Computed values

GeN8Si5 (Pm) by HSE06 → theoretical smallest direct gap 5.834 eV
moissanite-6H (CSi), started as P63mc (form 2) by GFN1-xTB (tight binding) → theoretical smallest direct gap 2.961 eV; vs expt.: CSi (cubic, F-43m): smallest direct gap = 6.0 eV (300 K)
Li5AgCl6 (P-3m1), -1.5% uniaxial strain along [1-100] by PBE → theoretical smallest direct gap 3.505 eV
LaLuTaNbO8 (P2) by PBEsol → theoretical smallest direct gap 3.688 eV
MgCdSn2O6 (R3), at 4 GPa by HSEsol → theoretical smallest direct gap 3.295 eV
2H-GeSi by HSE06 → theoretical smallest direct gap 1.194 eV
GeMgO3 (R32), -0.8% biaxial strain in the (11-20) plane by HSE06@PBE → theoretical smallest direct gap 5.040 eV; vs expt.: unstrained GeMgO3 (Pbca): optical gap = 5.68 eV (polycrystal, 295 K, diffuse reflectance)
Sb2SnTe4, isolated sheet by HSE06@PBE → theoretical smallest direct gap 0.944 eV